Simulation summary

At the r2SCAN level, BaF₁₂Hg₃Na₄ (space group Im3̄) shows a calculated bandgap energy of 2.7 eV. At the r2SCAN level, Cu₂MnSe₄Si (space group I4̄2m) shows a calculated bandgap energy of 1.2 eV. At the HSE06 level, PbRe₂O₈ (lead perrhenate) (space group P31m) shows a calculated bandgap energy of 5.0 eV. According to r2SCAN, Mn₂Si₂Zr (space group I4/mmm) has a calculated bandgap energy of 0.0 eV. According to HSE06, F₈Sn₂W (space group C2/m) has a calculated bandgap energy of 2.0 eV. According to HSE06, InK₃Pb₈Rb₂ (space group R3̄m) has a calculated bandgap energy of 0.2 eV. At the HSE06 level, AgBr₆KPu (space group P3̄1c) shows a calculated bandgap energy of 1.4 eV. At the HSE06 level, double perovskite Ca₂IrMgO₆ shows a calculated bandgap energy of 1.6 eV. At the HSE06 level, AsBa₂Rh (space group P2₁/m) shows a calculated bandgap energy of 0.1 eV. At the r2SCAN level, LiNbTe3O12 (space group P2) shows a calculated bandgap energy of 2.6 eV. At the HSE06 level, AlPSe₄ (space group I222) shows a calculated bandgap energy of 2.2 eV. According to r2SCAN, PPtTm (space group P6̄m2) (remark: 4f levels left out) has a calculated bandgap energy of 0.0 eV. According to r2SCAN, Si₃Sr₄Zn (space group Pmm2) has a calculated bandgap energy of 0.0 eV. At the r2SCAN level, Y4RhIr2 (space group R-3m) shows a calculated bandgap energy of 0.0 eV. At the GW (G0W0 from r2SCAN) level, KMnCl₃ (potassium manganese chloride) (space group P4/mbm) shows a calculated bandgap energy of 6.3 eV. At the r2SCAN level, Pt₄Si (space group I4/m) shows a calculated bandgap energy of 0.0 eV. According to HSE06, Na2LiPaSe4 (space group P2/m) has a calculated bandgap energy of 2.2 eV. According to HSE06, KCaBr₃ (potassium calcium bromide) (space group Cmcm) has a calculated bandgap energy of 5.8 eV. At the HSE06 level, MnO₄Tb (space group I4₁/amd) (remark: 4f levels left out) shows a calculated bandgap energy of 3.1 eV. According to r2SCAN, EuIn₂Pb (space group P4/mmm) has a calculated bandgap energy of 0.0 eV. According to HSE06, F₆HgMgSr (space group P3̄1c) has a calculated bandgap energy of 5.2 eV. According to HSE06, BaO₃PdSr (space group Imm2) has a calculated bandgap energy of 2.0 eV. When EuNbO4 (C2/c) is measured, the band gap is 4.73 eV (monoclinic fergusonite, powder, UV-vis diffuse reflectance). At the HSE06 level, EuNbO₄ (europium orthoniobate) (space group C2/c) shows a calculated bandgap energy of 3.3 eV. Experimentally, O7Sr3Ti2 (I4/mmm) has a band gap of 3.2 eV (layered perovskite). At the HSE06 level, n = 2 Ruddlesden–Popper O₇Sr₃Ti₂ shows a calculated bandgap energy of 3.4 eV.